According to MACE-MPA-0 (machine-learned potential), Ni5 Pr1 [P6/mmm, #191] has an average volume per atom of 14 Å³/atom. In the lab, Ni5 Pr1 (P6/mmm) shows a volume of 14.12 Å³/atom (diffraction).